Computed values

Mo2Si (space group I4/mcm) by DFT-LDA -> atomic volume 14.0 Å^3/atom
SrTiF5 (space group C2/c), under an applied pressure of 6 GPa by DFT-LDA -> maximum site-projected spin moment 0.864 μB
SrCaCl4 (space group P4/mmm), 1 + 1 superlattice by r2SCAN meta-GGA (remark: doubtful) -> hole conductivity effective mass (directional harmonic mean) 1.027 m_e
MgHfZn4 (space group P6/mmm) by DFT (PBEsol) -> enthalpy of formation -0.22 eV/atom
Ta8CuRuRh2 (space group I4/mmm), in the Zr8CuRuRh2 lattice by r2SCAN meta-GGA (remark: without LO-TO splitting) -> highest phonon wavenumber at q = 0 (without LO–TO splitting) 135 cm-1
ScHfMo4 (space group F-43m) by PBEsol+DMFT -> maximum dynamically screened moment of a d shell in the paramagnetic state 0.076 μB, max. instantaneous d moment 1.773 μB, mass enhancement m*/m 1.065
PdNiSi (space group P4/nmm) by HSE06 hybrid DFT -> C33 358.0 GPa, C44 90.68 GPa, Poisson's ratio (Voigt–Reuss–Hill average) 0.331, longitudinal sound velocity vl (polycrystalline) 5.969 km s⁻¹, transverse wave speed cT in a polycrystalline solid 2.998 km s⁻¹, Debye temperature from elastic constants 431.9 K
PdNi8 (space group I4/mmm) by r2SCAN meta-GGA -> unit-cell edge length a 7.517 angstrom, length of lattice vector c 3.528 angstrom, theoretical density 9.595 g/cm^3, average nearest-neighbor distance ⟨dNN⟩ 2.437 angstrom
Ca2ThS4 (space group Cmmm) by DFT (PBEsol) -> lowest zone-center optical phonon frequency (negative if imaginary) 58.74 cm-1, average electronic part of the relative permittivity 5.086, directionally averaged long-wavelength refractive index 2.255
GeSnC3 (space group R-3m) by optB88-vdW -> atomic volume 13.1 Å^3/atom
SrAg (space group Pm-3m), on the lattice of SrMg by r2SCAN+D3(BJ)+SOC -> density of states N(E) averaged over approximately EF ± 0.2 eV 0.901 states/eV per atom, avg. Fermi velocity vF 5.572 10⁵ m/s
BeHgMg2Se4 (space group R3m) by sX-LDA -> calculated band gap 1.44 eV
In2GaAlP4 (space group P3m1), at 6 GPa by PET-MAD-S 1.6 (machine-learned potential) -> lowest zone-center optical phonon frequency (negative if imaginary) 42.93 cm-1
rhombohedral perovskite LaCuO3 by SevenNet-l3i5 (machine-learned potential) (remark: without LO-TO splitting) -> highest phonon wavenumber at q = 0 (without LO–TO splitting) 506 cm-1
chalcopyrite BeGeAs2 by HSE06 hybrid DFT -> calculated direct band gap 1.723 eV
TiPd5Si4 (space group P4/mmm) by DFT (PBEsol) -> lowest zone-center optical phonon frequency (negative if imaginary) 25.41 cm-1
Ti4Pt4Ge3Si (space group Pmm2) by r2SCAN meta-GGA -> hole conductivity effective mass (directional harmonic mean) 0.634 m_e
Sn3S4Se2 (space group P3m1) by MS-PBEl -> effective mass of electrons 0.42 m_e
KC2N2Br (space group C2/m) by WC -> lowest zone-center optical phonon frequency (negative if imaginary) -66.07 cm-1
WPtAl2 (space group P4/mmm) by DFT (PBEsol) -> density of states N(E) averaged over approximately EF ± 0.2 eV 0.475 states/eV per atom, avg. Fermi velocity vF 6.351 10⁵ m/s, G_Hill 86.54 GPa, Hill Young's modulus EH 227.4 GPa, C11 338.8 GPa, C12 86.50 GPa
YPt2Cu (space group P4/mmm) by HSE06 hybrid DFT -> lowest zone-center optical phonon frequency (negative if imaginary) 102.2 cm-1
Pt2InF8 (space group C2/m) by DFT-LDA -> density of states N(E) averaged over approximately EF ± 0.4 eV 0.257 states/eV per atom
BeZn2CdSeTe3 (space group Pm), at 8 GPa by r2SCAN meta-GGA -> maximum first-shell Be–neighbour separation r_max 2.395 angstrom, volumetric change -11.22 %
AgCuHgGeSe4 (space group I-4), -1% (100) biaxial strain by DFT (PBEsol) -> total energy per atom referenced to zero strain 0.793 meV/atom, mean in-plane normal stress in the tension-positive convention -0.531 GPa
KNa3C4N4 (space group Pm) by DFT (PBEsol) -> calculated band gap 5.67 eV
Zn4InGaO7 (space group P63/mmc), -2.4% biaxial strain in the (11-20) plane by DFT (PBEsol) -> total energy per atom referenced to zero strain 9.039 meV/atom, mean in-plane normal stress in the tension-positive convention -4.980 GPa
TaPtSi (space group P63mc) by PET-OMat-S (machine-learned potential) -> C44 62.08 GPa, Poisson's ratio (Voigt–Reuss–Hill average) 0.367, longitudinal sound velocity vl (polycrystalline) 4.365 km s⁻¹, transverse wave speed cT in a polycrystalline solid 2.003 km s⁻¹, Debye temperature from elastic constants 267.6 K; vs measured: TaPtSi (Pnma): Debye temperature 318 K (polycrystal, calorimetric, low-temperature specific heat)
IrBiTe (space group Pca2_1) by BEEF-vdW (remark: doubtful: the gap is so narrow that the bands may be inverted) -> hole conductivity effective mass (directional harmonic mean) 0.248 m_e
C2Si3 (space group Cm) by PET-OMAD-S (machine-learned potential) -> enthalpy of formation 0.44 eV/atom
Zr3AgZn2 (space group P4/mmm), +1.6% (001) biaxial strain by r2SCAN meta-GGA -> density of states N(E) averaged over approximately EF ± 0.2 eV 0.680 states/eV per atom, total energy per atom referenced to zero strain 2.338 meV/atom, mean in-plane normal stress in the tension-positive convention 1.210 GPa
LaCu4In (space group F-43m), +2% biaxial strain in the (001) plane by PET-OMat-S (machine-learned potential) -> atomic volume 17.2 Å^3/atom
CsRbMg2As2 (space group P4mm) by PET-OMAD-S (machine-learned potential) -> G_Hill 15.02 GPa, Hill Young's modulus EH 36.83 GPa, C11 56.24 GPa, C12 9.26 GPa, C13 13.01 GPa, C33 27.64 GPa